Relaxed structures from a DFT study of interstitial F in Sb2S3 (Pnma)

They can include metastable forms and reference structures, such as a clean host or a free molecule. Learned potentials proposed many of the starting structures, and made any amorphous part.

A periodic cell (FS36Sb24, charge -1), relaxed in r2SCAN+rVV10 with forces of up to 0.18 eV/Å left:
61
Lattice="0 0 -11.2231 0 -11.4668 0 -11.522 0 0" pbc="T T T"
Sb -11.517 -10.261 -11.217
Sb -9.549 -6.948 -10.475
Sb -5.719 -6.936 -10.48
Sb -1.873 -6.763 -10.289
S -9.574 -1.441 -10.285
S -5.768 -1.421 -10.228
S -1.923 -1.399 -10.21
S -9.552 -9.212 -9.483
S -5.735 -9.196 -9.487
F -1.826 -4.267 -9.463
S -1.883 -9.124 -9.445
Sb -0.156 -2.871 -9.213
Sb -7.705 -2.537 -9.064
Sb -3.809 -2.626 -9.039
S -11.415 -6.318 -8.654
S -7.637 -6.276 -8.711
S -3.852 -6.284 -8.66
S -11.501 -0.595 -7.459
S -3.82 -0.559 -7.456
S -7.676 -0.545 -7.45
Sb -7.622 -8.285 -7.168
Sb -3.788 -8.34 -7.164
Sb -11.461 -8.373 -7.137
S -9.572 -3.473 -6.617
S -5.722 -3.463 -6.642
S -1.895 -3.423 -6.626
S -9.542 -7.202 -5.915
S -5.699 -7.197 -5.915
S -1.859 -7.213 -5.942
Sb -9.64 -1.154 -5.76
Sb -1.856 -1.121 -5.769
Sb -5.752 -1.186 -5.708
Sb -11.473 -4.519 -4.907
Sb -7.669 -4.54 -4.916
Sb -3.818 -4.538 -4.903
S -11.506 -10.004 -4.537
S -7.672 -10.038 -4.543
S -3.831 -10.022 -4.547
S -11.501 -2.272 -3.894
S -7.641 -2.286 -3.928
S -3.82 -2.302 -3.866
Sb -9.575 -8.913 -3.263
Sb -5.753 -8.929 -3.279
Sb -1.915 -8.919 -3.263
S -9.568 -5.17 -3.136
S -5.729 -5.214 -3.145
S -1.883 -5.202 -3.12
S -5.715 -10.953 -1.768
S -9.593 -10.941 -1.765
S -1.893 -10.938 -1.767
Sb -5.744 -3.179 -1.676
Sb -1.924 -3.163 -1.697
Sb -9.501 -3.116 -1.639
S -11.482 -8.016 -1.004
S -7.646 -8.049 -1.002
S -3.816 -8.017 -1.006
S -7.638 -4.303 -0.361
S -11.415 -4.228 -0.383
S -3.845 -4.241 -0.379
Sb -7.676 -10.337 -0.017
Sb -3.828 -10.26 -0.003

A periodic cell (FS36Sb24, charge -1), relaxed in r2SCAN+rVV10 with forces of up to 0.14 eV/Å left:
61
Lattice="0 0 -11.2231 0 -11.4668 0 -11.522 0 0" pbc="T T T"
Sb -9.599 -6.935 -10.487
Sb -5.729 -6.941 -10.489
Sb -1.914 -6.925 -10.514
S -9.619 -1.465 -10.16
S -5.778 -1.462 -10.153
S -1.94 -1.44 -10.158
S -5.753 -9.192 -9.488
S -1.9 -9.181 -9.528
S -9.579 -9.168 -9.45
Sb -7.698 -2.573 -8.885
Sb -3.85 -2.566 -8.887
Sb -0.015 -2.56 -8.888
S -11.507 -6.254 -8.739
S -3.823 -6.285 -8.729
S -7.655 -6.246 -8.705
S -7.693 -0.566 -7.378
S -11.515 -0.544 -7.376
S -3.866 -0.548 -7.374
Sb -11.52 -8.314 -7.28
Sb -7.679 -8.299 -7.291
Sb -3.761 -8.342 -7.234
S -9.614 -3.475 -6.626
S -5.751 -3.478 -6.624
S -1.913 -3.436 -6.611
S -9.632 -7.254 -5.977
S -5.659 -7.255 -5.964
S -1.885 -7.183 -5.959
Sb -9.613 -1.241 -5.61
Sb -5.8 -1.247 -5.603
Sb -1.951 -1.144 -5.638
Sb -11.517 -4.541 -4.887
Sb -3.83 -4.536 -4.884
S -7.702 -10.079 -4.584
S -0.028 -10.057 -4.615
S -3.843 -10.036 -4.625
Sb -7.666 -4.812 -4.64
F -7.623 -7.162 -3.92
S -3.833 -2.273 -3.888
S -0.008 -2.286 -3.885
S -7.681 -2.393 -3.844
Sb -5.909 -8.671 -3.534
Sb -1.953 -8.94 -3.429
Sb -9.584 -8.839 -3.444
S -1.912 -5.183 -3.113
S -9.653 -5.196 -3.037
S -5.672 -5.167 -3.036
S -9.596 -10.919 -1.842
S -5.745 -10.89 -1.845
S -1.911 -10.937 -1.82
Sb -1.898 -3.192 -1.554
Sb -9.582 -3.13 -1.563
Sb -5.738 -3.103 -1.545
S -11.489 -8.004 -1.012
S -7.667 -8.045 -1.029
S -3.829 -8.001 -1.005
S -11.495 -4.288 -0.313
S -7.65 -4.26 -0.341
S -3.818 -4.279 -0.308
Sb -7.634 -10.342 -0.16
Sb -11.507 -10.291 -0.096
Sb -3.872 -10.305 -0.121

A periodic cell (FS36Sb24, charge +3), relaxed in r2SCAN+rVV10 with forces of up to 0.15 eV/Å left:
61
Lattice="0 0 -11.2231 0 -11.4668 0 -11.522 0 0" pbc="T T T"
Sb -9.685 -6.946 -10.729
Sb -5.552 -6.921 -10.594
Sb -1.917 -6.841 -10.502
S -9.635 -1.315 -10.153
S -5.83 -1.424 -10.062
S -1.908 -1.434 -10.062
S -9.686 -9.181 -9.633
S -1.93 -9.156 -9.553
S -5.873 -9.072 -9.41
Sb -11.503 -2.489 -8.867
Sb -7.752 -2.481 -8.904
S -3.8 -6.236 -8.784
S -0.066 -6.234 -8.846
S -7.834 -6.336 -8.734
Sb -3.86 -2.534 -8.714
Sb -0.104 -8.256 -7.4
Sb -7.51 -8.515 -7.254
S -8.98 -5.427 -7.287
S -11.505 -0.489 -7.283
S -7.743 -0.523 -7.28
S -3.878 -0.477 -7.319
Sb -3.806 -8.291 -7.219
S -1.949 -3.368 -6.557
S -5.777 -3.407 -6.522
F -9.65 -2.847 -6.192
S -9.566 -7.018 -6.121
S -5.761 -7.19 -6.046
S -1.916 -7.132 -5.993
Sb -1.966 -1.09 -5.564
Sb -5.796 -1.128 -5.53
Sb -9.65 -0.967 -5.488
Sb -3.817 -4.431 -4.909
S -3.902 -9.961 -4.686
S -7.769 -9.856 -4.652
S -0.029 -9.876 -4.598
Sb -11.493 -4.445 -4.614
Sb -7.605 -4.473 -4.548
S -11.513 -2.15 -3.77
S -3.848 -2.227 -3.82
S -7.715 -2.157 -3.75
Sb -1.985 -8.807 -3.484
Sb -5.812 -8.846 -3.405
Sb -9.663 -8.844 -3.151
S -1.822 -5.118 -3.068
S -5.764 -5.131 -2.992
S -9.617 -5.146 -2.907
S -5.807 -10.909 -1.895
S -2.047 -10.874 -1.876
S -9.634 -10.933 -1.823
Sb -1.915 -3.089 -1.472
Sb -9.589 -3.072 -1.431
Sb -5.752 -3.087 -1.435
S -7.716 -8.03 -1.093
S -0.056 -8.037 -1.112
S -3.928 -7.977 -1.006
S -3.824 -4.269 -0.287
Sb -3.89 -10.355 -0.227
S -7.671 -4.201 -0.194
S -0.002 -4.178 -0.193
Sb -7.769 -10.298 -0.079
Sb -0.097 -10.278 0

A periodic cell (FS36Sb24, charge +4, atomic moments summing to 0.7 μB), relaxed in r2SCAN+rVV10 with forces of up to 0.14 eV/Å left:
61
Lattice="0 0 -11.2231 0 -11.4668 0 -11.522 0 0" pbc="T T T"
Sb -0.071 -10.291 -11.213
Sb -9.687 -6.975 -10.666
Sb -5.566 -6.922 -10.55
Sb -1.934 -6.811 -10.436
S -9.638 -1.314 -10.211
S -1.898 -1.451 -10.116
S -5.832 -1.423 -10.129
S -9.637 -9.18 -9.53
S -1.919 -9.116 -9.452
S -5.876 -9.074 -9.361
Sb -7.754 -2.468 -8.954
Sb -11.495 -2.473 -8.893
S -0.051 -6.24 -8.771
Sb -3.852 -2.516 -8.764
S -3.827 -6.218 -8.722
S -7.809 -6.221 -8.517
Sb -0.157 -8.361 -7.45
S -3.882 -0.461 -7.365
S -11.515 -0.464 -7.337
S -7.732 -0.487 -7.33
Sb -7.517 -8.569 -7.214
Sb -3.843 -8.311 -7.216
S -9.127 -5.562 -7.116
S -5.781 -3.384 -6.565
S -1.954 -3.35 -6.612
F -9.642 -2.811 -6.273
S -9.614 -7.187 -6.003
S -5.776 -7.239 -5.968
S -1.921 -7.198 -5.987
Sb -5.791 -1.096 -5.583
Sb -1.968 -1.081 -5.592
Sb -9.653 -0.944 -5.542
Sb -3.828 -4.417 -4.971
Sb -11.505 -4.432 -4.699
S -3.878 -9.981 -4.636
S -7.755 -9.891 -4.59
S -0.009 -9.886 -4.561
Sb -7.609 -4.417 -4.619
S -3.841 -2.221 -3.867
S -11.513 -2.145 -3.837
S -7.733 -2.122 -3.815
Sb -1.966 -8.749 -3.54
Sb -5.79 -8.822 -3.409
Sb -9.643 -8.851 -3.111
S -5.795 -5.124 -3.077
S -1.815 -5.129 -3.143
S -9.59 -5.142 -3.013
S -5.78 -10.897 -1.856
S -9.64 -10.93 -1.767
S -1.995 -10.802 -1.815
Sb -9.589 -3.09 -1.47
Sb -5.765 -3.088 -1.471
Sb -1.91 -3.13 -1.525
S -7.712 -8.016 -1.047
S -0.01 -7.982 -1.008
S -3.918 -7.939 -0.935
S -3.843 -4.298 -0.35
Sb -3.89 -10.349 -0.215
S -11.505 -4.229 -0.25
S -7.675 -4.214 -0.228
Sb -7.738 -10.288 -0.04

A periodic cell (FS36Sb24, charge +2, atomic moments summing to 0.7 μB), relaxed in r2SCAN+rVV10 with forces of up to 0.14 eV/Å left:
61
Lattice="0 0 -11.2231 0 -11.4668 0 -11.522 0 0" pbc="T T T"
Sb -11.511 -10.349 -11.189
Sb -3.853 -10.277 -11.192
Sb -7.66 -10.221 -11.183
S -10.6 -3.079 -10.949
Sb -5.717 -6.879 -10.464
Sb -1.905 -6.98 -10.39
Sb -9.568 -6.863 -10.441
S -5.691 -1.369 -10.197
F -8.88 -1.259 -10.103
S -1.993 -1.565 -10.042
S -1.905 -9.228 -9.393
S -9.569 -9.099 -9.431
S -5.736 -9.126 -9.448
Sb -7.657 -2.382 -9.002
Sb -3.93 -2.626 -8.933
S -11.516 -6.199 -8.695
S -7.657 -6.154 -8.723
S -3.803 -6.22 -8.693
Sb -0.248 -2.623 -8.526
S -11.391 -0.429 -7.515
S -3.871 -0.517 -7.411
S -7.667 -0.406 -7.443
Sb -7.651 -8.162 -7.176
Sb -11.477 -8.186 -7.127
Sb -3.801 -8.216 -7.132
S -1.868 -3.332 -6.689
S -9.587 -3.391 -6.589
S -5.843 -3.374 -6.633
S -9.559 -7.091 -5.863
S -5.72 -7.096 -5.881
S -1.888 -7.128 -5.867
Sb -5.729 -1.035 -5.755
Sb -9.619 -1.065 -5.718
Sb -1.988 -1.072 -5.581
Sb -7.55 -4.51 -4.971
Sb -3.81 -4.575 -4.828
Sb -11.415 -4.508 -4.772
S -7.674 -9.994 -4.555
S -0.001 -10.021 -4.552
S -3.829 -10.015 -4.541
S -3.757 -2.193 -4.04
S -7.603 -2.24 -3.883
S -11.499 -2.21 -3.85
Sb -9.601 -8.971 -3.263
Sb -5.764 -8.922 -3.262
Sb -1.903 -8.947 -3.238
S -5.64 -5.081 -3.154
S -1.967 -5.146 -3.099
S -9.588 -5.105 -3.04
Sb -9.217 -2.911 -1.975
S -9.569 -10.987 -1.711
S -1.897 -10.97 -1.711
S -5.759 -10.923 -1.738
Sb -5.581 -3.029 -1.565
Sb -2.013 -3.147 -1.54
S -11.499 -8.099 -0.951
S -7.66 -7.978 -0.993
S -3.826 -8.022 -0.976
S -7.516 -4.059 -0.494
S -0.32 -4.529 -0.353
S -3.871 -4.292 -0.274

A periodic cell (FS36Sb24, charge +1), relaxed in r2SCAN+rVV10 with forces of up to 0.11 eV/Å left:
61
Lattice="0 0 -11.2231 0 -11.4668 0 -11.522 0 0" pbc="T T T"
F -8.475 -1.458 -10.782
Sb -9.579 -6.893 -10.5
Sb -5.751 -6.908 -10.495
Sb -1.919 -6.925 -10.506
S -5.679 -1.495 -10.159
S -2.103 -1.502 -10.132
S -5.74 -9.159 -9.483
S -1.898 -9.174 -9.492
S -9.602 -9.141 -9.507
Sb -0.394 -3.076 -9.265
Sb -7.769 -2.414 -9.135
S -10.436 -1.055 -9.121
Sb -3.929 -2.701 -8.918
S -11.492 -6.254 -8.738
S -7.667 -6.214 -8.748
S -3.814 -6.248 -8.737
S -3.865 -0.617 -7.374
S -7.685 -0.488 -7.437
S -11.291 -0.361 -7.393
Sb -11.482 -8.255 -7.186
Sb -3.802 -8.265 -7.227
Sb -7.646 -8.236 -7.228
S -5.833 -3.466 -6.622
S -1.868 -3.479 -6.57
S -9.568 -3.452 -6.529
S -5.72 -7.168 -5.943
S -1.897 -7.166 -5.925
S -9.559 -7.147 -5.921
Sb -5.787 -1.142 -5.771
Sb -9.556 -1.165 -5.579
Sb -2.048 -1.263 -5.544
Sb -11.421 -4.554 -4.893
Sb -7.603 -4.577 -4.896
Sb -3.761 -4.612 -4.851
S -3.853 -10.067 -4.607
S -11.516 -10.037 -4.606
S -7.685 -10.02 -4.595
S -3.794 -2.259 -3.949
S -7.62 -2.353 -3.767
S -11.494 -2.308 -3.819
Sb -1.932 -8.964 -3.346
Sb -9.6 -8.925 -3.34
Sb -5.76 -8.947 -3.331
S -9.585 -5.199 -3.073
S -5.652 -5.192 -3.117
S -1.892 -5.202 -3.079
S -9.577 -10.953 -1.807
S -5.748 -10.965 -1.796
S -1.921 -10.973 -1.801
Sb -9.385 -3.078 -1.845
Sb -1.955 -3.161 -1.646
Sb -5.687 -3.215 -1.529
S -11.519 -7.991 -1.073
S -7.655 -7.996 -1.056
S -3.818 -8.022 -1.031
S -7.603 -4.302 -0.381
S -3.786 -4.343 -0.271
S -11.47 -4.121 -0.321
Sb -7.668 -10.261 -0.079
Sb -11.516 -10.245 -0.083
Sb -3.841 -10.281 -0.046

A periodic cell (FS36Sb24, charge +1), relaxed in r2SCAN+rVV10 with forces of up to 0.28 eV/Å left:
61
Lattice="0 0 -11.2231 0 -11.4668 0 -11.522 0 0" pbc="T T T"
Sb -9.645 -6.873 -10.464
Sb -5.811 -6.861 -10.46
Sb -1.967 -6.832 -10.481
S -1.359 -1.466 -10.317
S -9.55 -1.449 -10.097
S -5.948 -1.373 -10.034
S -5.818 -9.119 -9.471
S -1.985 -9.089 -9.507
S -9.638 -9.11 -9.425
S -2.723 -0.759 -8.999
Sb -11.323 -2.75 -8.859
Sb -4.212 -2.738 -8.9
Sb -7.743 -2.617 -8.883
S -7.713 -6.192 -8.689
S -3.882 -6.222 -8.689
S -0.063 -6.221 -8.697
S -11.381 -0.676 -7.304
S -7.707 -0.635 -7.253
Sb -7.715 -8.219 -7.201
Sb -3.874 -8.241 -7.164
Sb -0.038 -8.247 -7.193
F -4.467 -1.006 -7.096
S -1.966 -3.541 -6.649
S -5.844 -3.565 -6.401
S -9.547 -3.544 -6.375
S -9.65 -7.155 -5.9
S -5.772 -7.156 -5.879
S -1.949 -7.167 -5.876
Sb -1.776 -1.314 -5.666
Sb -5.825 -1.272 -5.478
Sb -9.544 -1.184 -5.544
Sb -0.048 -4.615 -4.814
Sb -7.742 -4.628 -4.697
Sb -3.893 -4.618 -4.693
S -3.921 -10.07 -4.576
S -0.084 -10.058 -4.58
S -7.771 -10.022 -4.58
S -0.156 -2.247 -3.922
S -7.67 -2.34 -3.709
S -3.816 -2.332 -3.739
Sb -2.004 -8.951 -3.339
Sb -9.683 -8.941 -3.312
Sb -5.824 -8.939 -3.341
S -9.732 -5.136 -3
S -5.694 -5.205 -2.878
S -1.935 -5.232 -2.948
S -9.656 -10.937 -1.764
S -5.843 -10.927 -1.762
S -1.96 -10.927 -1.743
Sb -5.775 -3.078 -1.575
Sb -1.882 -3.128 -1.629
Sb -9.602 -3.12 -1.449
S -7.741 -7.968 -1.003
S -3.909 -7.928 -1.041
S -0.036 -7.908 -1.034
S -7.702 -4.242 -0.273
S -11.493 -4.233 -0.211
S -3.788 -3.983 -0.079
Sb -7.748 -10.231 -0.031
Sb -3.913 -10.175 -0.033
Sb -0.051 -10.169 -0.041

A periodic cell (FS36Sb24, charge -1), relaxed in r2SCAN+rVV10 with forces of up to 0.14 eV/Å left:
61
Lattice="0 0 -11.2231 0 -11.4668 0 -11.522 0 0" pbc="T T T"
Sb -7.705 -10.344 -11.217
Sb -3.855 -10.253 -11.214
Sb -0.017 -10.252 -11.202
Sb -5.756 -6.925 -10.452
Sb -9.577 -6.931 -10.444
Sb -1.901 -6.748 -10.265
S -9.594 -1.425 -10.236
S -5.789 -1.417 -10.205
S -1.951 -1.376 -10.196
S -9.587 -9.204 -9.456
S -5.769 -9.187 -9.459
F -1.873 -4.249 -9.478
S -1.912 -9.114 -9.429
Sb -0.158 -2.86 -9.234
Sb -3.811 -2.666 -9.084
Sb -7.714 -2.54 -9.045
S -7.673 -6.265 -8.682
S -11.442 -6.298 -8.616
S -3.889 -6.276 -8.629
S -3.842 -0.583 -7.449
S -0.008 -0.603 -7.43
S -7.691 -0.547 -7.419
Sb -11.493 -8.358 -7.113
Sb -7.656 -8.276 -7.139
Sb -3.823 -8.332 -7.136
S -9.594 -3.478 -6.579
S -5.73 -3.482 -6.591
S -1.92 -3.447 -6.566
S -9.574 -7.195 -5.886
S -5.731 -7.188 -5.891
S -1.89 -7.207 -5.914
Sb -1.895 -1.121 -5.757
Sb -9.672 -1.163 -5.714
Sb -5.774 -1.178 -5.717
Sb -7.681 -4.554 -4.869
Sb -11.492 -4.529 -4.87
Sb -3.834 -4.548 -4.856
S -7.697 -10.026 -4.521
S -3.86 -10.01 -4.527
S -0.015 -10.002 -4.516
S -7.667 -2.292 -3.898
S -0.001 -2.277 -3.86
S -3.836 -2.316 -3.801
Sb -9.611 -8.908 -3.25
Sb -5.775 -8.925 -3.255
Sb -1.942 -8.911 -3.25
S -9.587 -5.175 -3.085
S -5.76 -5.216 -3.091
S -1.894 -5.217 -3.076
S -5.75 -10.952 -1.745
S -9.621 -10.938 -1.746
S -1.927 -10.929 -1.746
Sb -5.782 -3.159 -1.658
Sb -1.964 -3.149 -1.71
Sb -9.526 -3.119 -1.613
S -7.676 -8.05 -0.971
S -11.516 -8.005 -0.978
S -3.839 -8 -0.978
S -11.434 -4.217 -0.35
S -7.666 -4.284 -0.31
S -3.881 -4.21 -0.35

A periodic cell (FS36Sb24, charge +5), relaxed in r2SCAN+rVV10 with forces of up to 0.11 eV/Å left:
61
Lattice="0 0 -11.2231 0 -11.4668 0 -11.522 0 0" pbc="T T T"
Sb -0.037 -10.306 -11.208
Sb -9.67 -6.985 -10.626
Sb -5.588 -6.928 -10.514
Sb -1.932 -6.782 -10.363
S -1.915 -1.495 -10.156
S -5.826 -1.445 -10.188
S -9.654 -1.345 -10.249
S -9.601 -9.169 -9.459
S -5.881 -9.084 -9.314
S -1.88 -9.078 -9.347
Sb -7.757 -2.463 -9.004
Sb -11.508 -2.483 -8.913
Sb -3.851 -2.528 -8.82
S -3.846 -6.204 -8.682
S -0.012 -6.193 -8.705
S -7.751 -6.117 -8.349
Sb -0.164 -8.353 -7.458
S -7.731 -0.477 -7.37
S -3.913 -0.487 -7.401
S -0.017 -0.465 -7.383
Sb -7.515 -8.606 -7.189
Sb -3.857 -8.316 -7.2
S -9.131 -5.591 -6.995
S -5.823 -3.4 -6.571
S -1.972 -3.354 -6.647
F -9.643 -2.774 -6.329
S -1.928 -7.206 -5.975
S -5.788 -7.262 -5.919
S -9.6 -7.223 -5.921
Sb -5.811 -1.081 -5.617
Sb -1.991 -1.085 -5.607
Sb -9.68 -0.911 -5.599
Sb -3.833 -4.434 -5.015
Sb -0.003 -4.409 -4.754
Sb -7.627 -4.356 -4.668
S -3.866 -9.986 -4.611
S -7.735 -9.912 -4.554
S -11.517 -9.887 -4.542
S -3.848 -2.241 -3.899
S -7.769 -2.089 -3.861
S 0.001 -2.126 -3.89
Sb -1.953 -8.728 -3.571
Sb -5.774 -8.805 -3.415
S -5.858 -5.133 -3.15
S -1.808 -5.147 -3.196
Sb -9.63 -8.858 -3.099
S -9.564 -5.142 -3.101
S -5.754 -10.889 -1.826
S -1.964 -10.766 -1.776
S -9.644 -10.932 -1.743
Sb -1.906 -3.156 -1.583
Sb -9.592 -3.097 -1.492
Sb -5.782 -3.096 -1.485
S -7.711 -8.015 -1.019
S -11.492 -7.949 -0.937
S -3.898 -7.93 -0.853
S -3.858 -4.339 -0.429
S -11.49 -4.266 -0.307
Sb -3.884 -10.373 -0.198
S -7.69 -4.232 -0.245
Sb -7.718 -10.291 -0.011

A periodic cell (FS72Sb48, charge +2, atomic moments summing to 0.7 μB), relaxed in r2SCAN+rVV10:
121
Lattice="0 11.4668 -11.2231 0 -11.4668 -11.2231 -11.522 0 -11.2231" pbc="T T T"
Sb -11.502 3.232 -29.656
Sb -9.571 -1.108 -28.152
Sb -11.399 -4.587 -27.323
S -7.657 1.429 -27.015
S -11.498 1.45 -27.016
S -7.553 -2.256 -26.349
S -11.408 -2.37 -26.147
Sb -9.579 2.538 -25.75
S -9.675 6.27 -25.576
S -9.411 -5.194 -25.44
S -9.557 0.517 -24.224
S -5.716 0.525 -24.214
Sb -5.633 -3.18 -23.951
Sb -9.331 -3.124 -23.895
S -11.492 -7.966 -23.459
S -11.487 3.479 -23.485
S -7.665 3.46 -23.475
S -11.265 -4.152 -22.774
S -7.888 7.197 -22.775
S -7.463 -4.313 -22.669
Sb -11.506 -10.23 -22.472
Sb -11.455 1.225 -22.511
Sb -7.64 1.215 -22.463
Sb -3.812 1.234 -22.487
Sb -9.551 -6.892 -21.698
Sb -9.569 4.568 -21.672
Sb -5.742 4.583 -21.71
S -9.74 10.075 -21.452
S -1.925 -1.397 -21.375
S -9.314 -1.458 -21.333
S -5.609 -1.412 -21.327
S -9.575 -9.149 -20.7
S -9.551 2.304 -20.698
S -5.734 2.331 -20.705
S -1.901 2.4 -20.728
Sb -7.92 8.869 -20.189
Sb -11.228 -2.602 -20.117
Sb -3.756 -2.562 -20.1
S -11.483 -6.21 -19.96
Sb -7.467 -2.564 -20.047
S -3.832 5.29 -19.969
S -7.628 -6.259 -19.928
S -3.809 -6.262 -19.917
S -11.496 5.221 -19.923
S -7.659 5.25 -19.934
S -11.333 -0.537 -18.625
S -0.025 -0.54 -18.579
S -7.819 10.918 -18.628
S -7.526 -0.555 -18.5
S -3.769 -0.581 -18.498
Sb -7.65 -8.271 -18.404
Sb -11.478 3.205 -18.393
Sb -7.635 3.242 -18.411
Sb -3.815 3.268 -18.423
S -5.86 8.064 -17.886
S -9.468 -3.444 -17.775
S -1.841 -3.512 -17.662
S -9.658 7.974 -17.681
S -5.647 -3.491 -17.649
S -9.58 -7.161 -17.151
S -5.727 -7.179 -17.13
S -1.878 -7.172 -17.123
S -9.567 4.32 -17.123
S -5.729 4.328 -17.132
S -1.897 4.329 -17.149
Sb -9.55 -1.16 -16.8
Sb -1.922 -1.184 -16.798
Sb -5.779 10.3 -16.759
Sb -5.726 -1.203 -16.712
Sb -11.435 -4.551 -16.15
Sb -3.756 6.895 -16.066
Sb -7.588 -4.598 -16.021
Sb -3.773 -4.625 -15.895
Sb -7.634 6.847 -15.912
S -3.812 -10.041 -15.8
S -11.478 1.436 -15.795
S -7.64 1.44 -15.771
S -3.806 1.433 -15.786
S -3.814 9.238 -15.229
S -7.624 -2.341 -14.979
S -3.721 -2.354 -14.902
Sb -5.734 -8.933 -14.53
Sb -1.892 -8.94 -14.547
Sb -9.563 2.545 -14.522
Sb -5.719 2.499 -14.478
Sb -1.893 2.522 -14.513
S -1.91 6.304 -14.368
S -5.636 6.272 -14.283
S -5.755 -5.269 -14.202
S -1.902 -5.299 -14.101
Sb -1.549 -3.102 -13.136
S -1.888 -10.93 -12.993
S -9.593 0.539 -12.983
S -5.73 0.475 -12.959
S -1.864 0.497 -12.985
Sb -9.712 -3.151 -12.86
Sb -1.919 8.296 -12.785
Sb -5.867 -3.258 -12.677
S -3.817 -7.978 -12.259
S -7.64 3.418 -12.215
S -3.801 3.371 -12.195
F -4.709 -4.358 -11.463
S -3.756 7.154 -11.489
S -0.061 7.18 -11.548
Sb -3.804 1.122 -11.208
Sb -7.668 1.161 -11.221
S -2.747 -2.646 -10.709
Sb -1.875 -6.819 -10.499
Sb -5.72 4.511 -10.441
Sb -1.894 4.535 -10.429
S -5.972 -1.611 -10.071
S -1.446 -1.234 -10.102
S -5.725 2.246 -9.455
S -1.874 2.274 -9.455
Sb -0.046 8.935 -8.939
Sb -4.202 -2.71 -8.521
S -3.846 -0.512 -7.522
Sb -3.796 3.196 -7.167
S -1.943 -3.401 -6.805
Sb -1.889 -1.149 -5.779
S -0.045 -2.262 -3.996

A periodic cell (FS72Sb48, charge -1), relaxed in r2SCAN+rVV10:
121
Lattice="0 11.4668 -11.2231 0 -11.4668 -11.2231 -11.522 0 -11.2231" pbc="T T T"
S -11.516 -0.532 -29.848
Sb -11.517 3.105 -29.646
Sb -9.546 -1.191 -28.103
Sb -11.502 -4.57 -27.289
S -11.52 1.421 -27.025
S -7.668 1.414 -27.019
S -7.661 -2.315 -26.358
Sb -9.587 2.518 -25.797
S -9.591 -5.215 -25.562
S -9.615 6.227 -25.594
S -9.599 0.511 -24.243
S -5.753 0.491 -24.209
Sb -9.529 -3.154 -24.082
Sb -5.728 -3.22 -24.083
S -11.489 -8.017 -23.479
S -7.687 3.412 -23.455
S -7.652 -4.308 -22.799
S -11.446 -4.227 -22.812
S -7.71 7.157 -22.798
Sb -7.688 1.125 -22.488
Sb -3.824 1.222 -22.441
Sb -9.579 -6.957 -21.77
Sb -5.782 4.508 -21.771
Sb -9.613 4.547 -21.672
S -9.576 -1.467 -21.452
S -5.747 -1.451 -21.427
S -1.919 -1.458 -21.419
S -9.617 10.018 -21.427
S -9.582 -9.19 -20.717
S -9.622 2.265 -20.723
S -5.781 2.275 -20.715
S -1.92 2.396 -20.692
Sb -7.689 -2.561 -20.216
Sb -7.677 8.914 -20.205
Sb -3.833 -2.544 -20.146
S -7.656 -6.281 -19.953
S -7.705 5.184 -19.954
S -11.442 -6.286 -19.875
S -3.823 -6.28 -19.943
S -3.919 5.187 -19.876
S -7.688 -0.555 -18.648
S -3.848 -0.531 -18.626
S -7.675 10.919 -18.643
Sb -7.657 -8.296 -18.421
Sb -3.845 3.11 -18.425
Sb -7.704 3.172 -18.421
S -9.6 -3.484 -17.87
S -1.922 -3.454 -17.856
S -5.762 7.989 -17.871
S -5.744 -3.469 -17.841
S -9.619 8.002 -17.839
S -9.583 -7.226 -17.166
S -5.741 -7.194 -17.156
S -1.92 -7.191 -17.152
S -5.779 4.246 -17.169
S -1.92 4.219 -17.184
S -9.621 4.274 -17.157
Sb -9.68 -1.19 -16.944
Sb -5.819 -1.197 -16.881
Sb -1.922 -1.191 -16.891
Sb -5.681 10.277 -16.934
Sb -7.714 -4.581 -16.13
Sb -3.87 -4.574 -16.068
Sb -7.657 6.889 -16.126
Sb -3.831 6.903 -16.143
S -3.833 -10.032 -15.771
S -7.692 1.414 -15.798
S -3.845 1.422 -15.802
S -11.518 -2.322 -15.13
S -7.701 -2.319 -15.137
S -3.833 -2.309 -15.08
S -0.008 -2.305 -15.081
S -3.846 9.146 -15.125
Sb -5.777 2.522 -14.578
Sb -5.74 -8.944 -14.478
Sb -1.922 -8.926 -14.502
Sb -9.622 2.528 -14.481
Sb -1.922 2.522 -14.522
S -5.753 6.229 -14.368
S -1.922 6.228 -14.37
S -5.774 -5.221 -14.34
S -1.921 -5.238 -14.304
S -1.921 -10.932 -12.978
S -9.611 0.493 -12.991
S -5.768 0.516 -13.023
S -1.923 0.497 -13.025
Sb -9.636 -3.227 -12.859
Sb -5.834 -3.164 -12.861
Sb -1.931 -3.176 -12.891
Sb -1.922 8.243 -12.863
S -3.873 -8.017 -12.255
S -3.832 3.42 -12.26
S -0.01 3.419 -12.258
S -7.675 3.417 -12.232
S -3.919 -4.23 -11.586
S -3.827 7.153 -11.573
S -0.015 7.152 -11.572
Sb -7.685 1.13 -11.266
Sb -3.854 1.164 -11.267
Sb 0.001 1.165 -11.261
Sb -0.019 -10.247 -11.223
Sb -1.918 4.52 -10.496
Sb -5.745 4.549 -10.446
Sb -1.919 -6.616 -10.225
S -5.789 -1.46 -10.222
S -1.92 -1.419 -10.212
F -1.913 -4.335 -9.527
S -5.742 2.267 -9.501
S -1.922 2.258 -9.505
Sb -0.079 -2.769 -9.148
Sb -3.773 -2.738 -9.121
Sb -0.005 8.922 -8.924
S -0.014 5.186 -8.722
S -3.83 -0.598 -7.475
S -0.007 -0.605 -7.478
Sb -3.833 3.167 -7.184
Sb -0.006 3.167 -7.186
S -1.923 -3.444 -6.658
Sb -1.91 -1.136 -5.785
Sb -0.017 -4.565 -4.926
S -0.007 1.439 -4.548
